Simulation summary

Ba2CaH6 (P-3m1) was studied in DD-PBE0, where its calculated band gap equals 3.7 eV.
Ta2Nb2VN5 (P-6m2, #187) was studied in WC, where its density of states within about 0.2 eV of the Fermi level equals 0.108 states/eV per atom.
Within PET-OMat-S (machine-learned potential), WTi3N4 (P3m1) is found to have an elastic constant C44 of 34.97 GPa, a Poisson's ratio (Hill average) of 0.406, a longitudinal speed of sound in a polycrystal of 6.463 km/s, a transverse speed of sound in a polycrystal of 2.571 km/s and an elastic Debye temperature of 376.7 K.
Cd4ZnSTe4 (R3m) (-1.5% biaxial strain in the (11-20) plane, other dimensions held) was studied in r²SCAN, where its calculated smallest direct gap equals 0.793 eV.
Within optB88-vdW, Mg3Hf3NiPd5 (Cmm2, #35) (under 4 GPa) is found to have a density of states within about 0.4 eV of the Fermi level of 0.604 states/eV per atom.
Hf6Mn3Ni2Ir (Immm, #71) was studied in r²SCAN, where its mean distance from Ni to its 8 nearest neighbours equals 2.735 Å.
B20 RuGe (P213) (+0.5% uniaxial strain along [110]) was studied in SevenNet-0 (machine-learned potential), where its volume equals 15 Å³ per atom.
Within optB88-vdW, VNb2 (P-3m1, #164) (remark: doubtful) is found to have a mean Fermi velocity of 2.908 10⁵ m/s.
When Ta2O5 (Amm2) is measured, the band gap is 4.0 eV (powder, diffuse reflectance). tantalum pentoxide (C2/m, #12) was studied in AM05 (remark: doubtful: a label or description may not fit the structure that was computed), where its calculated smallest direct gap equals 3.248 eV.
Hf3NbC2N2 (P4mm, #99) was studied in BEEF-vdW, where its formation energy equals -1.2 eV per atom.
Within HSE06, Ta5V (P4/mmm) is found to have a density of states within about 0.4 eV of the Fermi level of 1.098 states/eV per atom.
ReAlSn (I4mm) was studied in r²SCAN (remark: doubtful), where its hole mass (harmonic mean over directions) equals 0.619 m_e.